First-principles data

| compound | space group | case | method | remark | result | expt. |
|---|---|---|---|---|---|---|
| wurtzite magnesium oxide | P6₃mc, hexagonal | - | rigid-ion Morse (force field) | - | volume 12.1 Å³/atom | MgO (Fm-3m): volume = 9.34 Å³/atom (296 K, diffraction) |
| Ga₂TiScO₆ | R3, rhombohedral | lattice parameters set to ScAlGa₂O₆ values | DFT (PBEsol) | - | calculated VBM–CBM gap 0.00 eV | - |
| ordered Hf₀.₂₅Zr₀.₇₅S₂ | R3̄m, rhombohedral | - | r2SCAN meta-GGA | doubtful: the gap is so narrow that the bands may be inverted | orientationally averaged effective hole mass (harmonic average) 0.246 m0 | - |
| In4Se3S | P3m1 | - | WC | - | orientationally averaged effective hole mass (harmonic average) 0.141 m0 | - |